First-principles data

Formula, Space group, Method, Result, expt.
NaSi3BO8, P-1, SCAN, lattice constant a 6.805 Å; b-axis lattice constant 7.168 Å; lattice constant c 7.418 Å; angle between the b and c axes 115.46 deg; β 100.65 deg; γ 107.05 deg, "a = 7.839, b = 12.373, c = 6.807 Å (triclinic feldspar, B ordered in T1o, single crystal, 300 K, C-1 setting, single-crystal X-ray diffraction, on the paper's own axes)"
Pr3Ga3Ge2O10S3, P-62c, revPBE+D3, lattice constant a 10.123 Å; lattice constant c 7.397 Å, -
half-Heusler TiNiSn, -, LDA, lattice constant a 5.811 Å, a = 5.937 Å (diffraction)
fluorite-type LuH2, Fm-3m, OFR2, lattice constant a 4.963 Å, "a = 5.033 Å (cubic fluorite-type, powder)"
monoclinic Ga2S3, Cc, vdW-DF2, lattice constant a 11.566 Å; b-axis lattice constant 6.642 Å; lattice constant c 7.308 Å; β 121.12 deg, "a = 11.121, b = 6.409, c = 7.012 Å (powder, synchrotron X-ray diffraction, on the paper's own axes)"
AlB2-type MnB2, P6/mmm, MS2, lattice constant a 2.978 Å; lattice constant c 3.010 Å, "a = 3.007, c = 3.037 Å (AlB2 type)"
Tm2CdS4, Fd-3m, MS2, lattice constant a 11.085 Å, a = 11.085 Å (spinel)
roquesite (CuInS2), -, vdW-DF-cx, lattice constant a 5.506 Å; lattice constant c 11.102 Å, "a = 5.545, c = 11.08 Å (chalcopyrite, 300 K)"
α-NaFeO2-type KBiSe2, -, vdW-DF2, lattice constant a 4.437 Å; lattice constant c 23.370 Å, "a = 4.264, c = 23.029 Å (298 K, synchrotron powder diffraction)"
orthorhombic EuMnO3, -, HSEsol, lattice constant a 5.830 Å; b-axis lattice constant 7.342 Å; lattice constant c 5.309 Å, "a = 5.866, b = 7.448, c = 5.34 Å (diffraction, on the paper's own axes)"
B20 RuGe, P213, r2SCANh, lattice constant a 4.834 Å, "a = 4.846 Å (FeSi type, x-ray diffraction)"
orthorhombic K2AgVS4, Fddd, MS2, lattice constant a 5.754 Å; b-axis lattice constant 13.059 Å; lattice constant c 22.383 Å, "a = 5.807, b = 12.939, c = 22.296 Å (diffraction, on the paper's own axes)"
CoSb2O6, P42/mnm, r2SCANh, lattice constant a 4.651 Å; lattice constant c 9.281 Å, "a = 4.654, c = 9.28 Å (trirutile)"
monoclinic KClO3, -, LDA, lattice constant a 4.481 Å; b-axis lattice constant 5.433 Å; lattice constant c 6.617 Å; β 107.17 deg, "a = 4.657, b = 5.591, c = 7.099 Å (single crystal, single-crystal X-ray diffraction, on the paper's own axes)"
Si, -, r2SCAN+D4, lattice constant a 5.429 Å, a = 5.431 Å (face-centred cubic)
marcasite-type FeSe2, -, optB88-vdW, lattice constant a 4.835 Å; b-axis lattice constant 5.807 Å; lattice constant c 3.604 Å, "a = 4.789, b = 5.777, c = 3.579 Å (148 K, diffraction, on the paper's own axes)"
scacchite (MnCl2), -, revPBE, lattice constant a 3.758 Å; lattice constant c 23.743 Å, "a = 3.711, c = 17.59 Å (scacchite, 298 K, X-ray diffraction)"
hcp Tm, P63/mmc, OFR2, lattice constant a 3.525 Å; lattice constant c 5.461 Å, a = 3.54 Å (hexagonal)
NaGe3P3, Pmc21, r2SCAN+D3, lattice constant a 3.613 Å; b-axis lattice constant 8.279 Å; lattice constant c 10.333 Å, "a = 3.628, b = 8.407, c = 10.332 Å (93 K, diffraction, on the paper's own axes)"
zinc-blende CdS, F-43m, r2SCAN0, lattice constant a 5.859 Å, "a = 5.832 Å (cubic, 300 K)"
TlTaS3, Pnma, HSE06+D3, lattice constant a 9.042 Å; b-axis lattice constant 3.467 Å; lattice constant c 14.021 Å, "a = 9.228, b = 3.503, c = 14.209 Å (diffraction, on the paper's own axes)"
LaIn3, Pm-3m, AM05, lattice constant a 4.706 Å, a = 4.739 Å
chalcopyrite ZnSnAs2, -, BLYP, lattice constant a 6.065 Å; lattice constant c 12.170 Å, "a = 5.851, c = 11.703 Å (experimental value quoted from earlier work)"
monoclinic Tl2Hg3S4, C2/c, r2SCAN, lattice constant a 11.787 Å; b-axis lattice constant 6.736 Å; lattice constant c 13.343 Å; β 113.96 deg, -
zircon-type ScPO4, I41/amd, rev-vdW-DF2, lattice constant a 6.601 Å; lattice constant c 5.817 Å, "a = 6.573, c = 5.792 Å (powder X-ray diffraction)"
1T-CrTe2, -, r2SCAN0, lattice constant a 3.904 Å; lattice constant c 6.123 Å, "a = 3.788, c = 6.103 Å (powder X-ray diffraction)"
cubic Ni2MnGa, Fm-3m, r2SCANh, lattice constant a 5.820 Å, "a = 5.825 Å (L2_1, 298 K)"
CsCl-type CsI, -, PBEsol, lattice constant a 4.507 Å, "a = 4.56 Å (CsCl type (B2), 298 K)"
hexagonal CaZnOS, P6_3mc, HSE06, lattice constant a 3.757 Å; lattice constant c 11.421 Å, a = 3.757 Å (hexagonal)
Pt2B, P63/mmc, HSEsol, lattice constant a 2.889 Å; lattice constant c 10.288 Å, -
monoclinic NaBa2Cu3S5, C2/m, B3LYP, lattice constant a 16.909 Å; b-axis lattice constant 5.660 Å; lattice constant c 10.585 Å; β 98.46 deg, -
diamond-cubic Ge, Fd-3m, vdW-DF3-opt2, lattice constant a 5.718 Å, a = 5.657 Å (300 K)